Formula & Space group & System & measured & Functional & Volume [Å³ per atom] \\
\hline
RbBaSb & P63/mmc & - & - & r²SCAN+rVV10 & 40 \\
L12 AuPd3 & - & - & - & DFT (r2SCAN) & 16 \\
ordered Hf0.5Zr0.5Tc2 & F-43m, #216 & - & - & DFT (r2SCAN) & 17 \\
Hf2CN4 & P-3m1, #164 & - & - & DFT (r2SCAN) & 12 \\
Pd2Th2P & I4/mmm, #139 & - & - & r²SCAN+rVV10 & 23 \\
CaTbBiTe & P4/mmm & - & - & DFT (PBEsol) & 31 \\
La2CoGaO6 & R-3 & no spin & - & r²SCAN+U & 11 \\
ordered Na1.5Li0.5TiO3 & C2/c, #15 & - & - & hybrid DFT (HSE06) & 10 \\
SiSbH & Cmc21, #36 & - & - & HSE06+D3 & 19 \\
cubic perovskite MnKCl3 & - & - & - & r²SCAN+U+rVV10 & 25 \\
BiBO3 & R3m, #160 & - & BiBO3 (P21/c): volume 13.07 Å³/atom (diffraction) & DFT (r2SCAN) & 12 \\
Al3AsS6 & R3, #146 & - & - & DFT (r2SCAN) & 24 \\
Be3Mn & P4/mmm, #123 & - & - & DFT (r2SCAN) & 9 \\
Au2MgY & Fm-3m, #225 & - & - & DFT (r2SCAN) & 21 \\
Sr2SnSeS3 & Ama2 & - & - & r²SCAN+rVV10 & 28 \\
NbLiN2 & Pnma, #62 & - & - & DFT (r2SCAN) & 12 \\